Computed values

Q: What does hybrid DFT (HSE06) give for hexagonal InScO3 (P63/mmc)?
A: The computed VBM–CBM gap is 3.94 eV.

Q: What does DFT-PBEsol give for rhombohedral InGa2Al2N5 (R3m) ((11-20) biaxial strain, ε = -0.8%)?
A: The computed VBM–CBM gap is 0.99 eV.

In experiments on RbYS2 (R-3m), the band gap is 4.04 eV (doped, band edge in photoluminescence excitation).
Task: estimate the HSE06@PBE result for rhombohedral RbYS2 (R-3m) ((11-20) biaxial strain, ε = +1%).
Answer: computed VBM–CBM gap 3.39 eV

Experiment gives SnS (orthorhombic (GeS-type, Pnma)) a band gap of 1.16 eV (single crystal, 20 K, x-polarised optical absorption).
Q: What does DFT (LDA) give for SnS (P63mc)?
A: The computed VBM–CBM gap is 0.64 eV.

Experiment gives AgCl (phase not stated) a band gap of 3.2 eV (50 K).
Task: estimate the DFT (r2SCAN) result for TlI-type silver chloride (Cmcm).
Answer: computed VBM–CBM gap 0.96 eV

In experiments on Ta2O5 (phase not stated), the band gap is 4.0 eV (approximate).
Task: estimate the LAK result for B-tantala.
Answer: computed VBM–CBM gap 3.82 eV

Q: What does PBEsol+U give for rhombohedral AgTaO3 (silver tantalate) (R-3c)?
A: The computed VBM–CBM gap is 1.72 eV.

As measured, unstrained ZrSiO4 (I41/amd) has a band gap of 7.1 eV (estimate from synchrotron-excited luminescence spectra).
Q: What does DFT (LDA) give for zircon (ZrSiO4) ((001) biaxial strain, ε = -0.75%)?
A: The computed VBM–CBM gap is 4.60 eV.

Task: estimate the HSE06@PBE result for monoclinic Ge3Si3N8 (Cc) ((001) biaxial strain, ε = +3%).
Answer: computed VBM–CBM gap 3.95 eV

Measurements on PbHfO3 (perovskite, Pbam) find a band gap of 3.4 eV (optical measurement).
Task: estimate the HSE06@PBE result for cubic PbHfO3 (Pm-3m) (started as Pmmm).
Answer: computed VBM–CBM gap 3.52 eV

In the lab, InGaP2 (phase not stated) shows a band gap of 1.8 eV.
Q: What does DFT-PBEsol give for trigonal InGaP2 (P3m1)?
A: The computed VBM–CBM gap is 0.61 eV.

Experiment gives InS (orthorhombic, Pnnm) a band gap of 1.9 eV.
Q: What does hybrid DFT (HSE06) give for tetragonal InS (indium monosulfide) (I4/mcm)?
A: The computed VBM–CBM gap is 0.70 eV.

Task: estimate the LAK result for WMoS3Se (R3m) (+1.5% biaxial strain in the (0001) plane).
Answer: computed VBM–CBM gap 0.42 eV

Q: What does GFN1-xTB (tight binding) give for MgAg6Cl8 (Fm-3m) (+1.6% biaxial strain in the (110) plane)?
A: The computed VBM–CBM gap is 1.91 eV.

Q: What does PBE+D3(BJ) give for WMo3S6Se2 (Pm)?
A: The computed VBM–CBM gap is 0.73 eV.

Task: estimate the HSE06@PBE result for Al5InSb6 (P31m) (-2% biaxial strain in the (0001) plane).
Answer: computed VBM–CBM gap 1.39 eV

Task: estimate the r2SCAN+rVV10 result for tetragonal CdSnO2 (P4mm).
Answer: computed VBM–CBM gap 0.80 eV

Task: estimate the PW91 result for MnS2 (Pa-3).
Answer: computed VBM–CBM gap 0.00 eV

Q: What does revPBE give for rhombohedral Li2NbTaO6 (R3)?
A: The computed VBM–CBM gap is 4.12 eV.

Q: What does DFT-PBE give for trigonal Mo2SeTe3 (P3m1) ((0001) biaxial strain, ε = +1.5%)?
A: The computed VBM–CBM gap is 0.39 eV.

Q: What does DFT-PBEsol give for hexagonal NbMoSe4 (P-6m2) ((0001) biaxial strain, ε = +1.5%)?
A: The computed VBM–CBM gap is 0.00 eV.

Task: estimate the HSEsol result for orthorhombic WMoO6 (Cmmm).
Answer: computed VBM–CBM gap 1.16 eV

Task: estimate the DFT (r2SCAN) result for triclinic Al2TaNbN4O2 (P1) ((001) biaxial strain, ε = +1%).
Answer: computed VBM–CBM gap 3.13 eV

Q: What does DFT (r2SCAN) give for hexagonal Mo3VTe8 (P-6m2) ((0001) biaxial strain, ε = +3%)?
A: The computed VBM–CBM gap is 0.00 eV.

Q: What does GW (G0W0 from PBE) give for tetragonal GeSi5 (I-4m2) (P = 2 GPa)?
A: The computed VBM–CBM gap is 0.99 eV.

Q: What does HSE06@PBE give for monoclinic In4P3As (Cm) ((010) in-plane biaxial strain of +1%, no out-of-plane cell relaxation)?
A: The computed VBM–CBM gap is 0.85 eV.

Task: estimate the HSE06@PBE result for tetragonal Na6O2ClI (P4/mmm).
Answer: computed VBM–CBM gap 3.47 eV

Task: estimate the r2SCAN+D3(BJ) result for trigonal TaPbS3Te (P3m1) (P = 0.5 GPa).
Answer: computed VBM–CBM gap 0.00 eV

In experiments on unstrained ZnS (zincblende, F-43m), the band gap is 3.66 eV (300 K, direct).
Task: estimate the DFT (LDA) result for sphalerite (zinc sulphide) (+2% strain applied along the [111] axis).
Answer: computed VBM–CBM gap 2.02 eV

Task: estimate the PBE+SOC result for CdZnSeTe (R3m).
Answer: computed VBM–CBM gap 0.39 eV

When ZnSe (P63mc) is measured, the band gap is 2.8 eV (wurtzite, 0 K, direct).
Q: What does GW (G0W0 from PBE) give for wurtzite zinc selenide?
A: The computed VBM–CBM gap is 2.15 eV.

Q: What does TPSS give for orthorhombic Fe2Pt3PdNi2 (Pmm2)?
A: The computed VBM–CBM gap is 0.00 eV.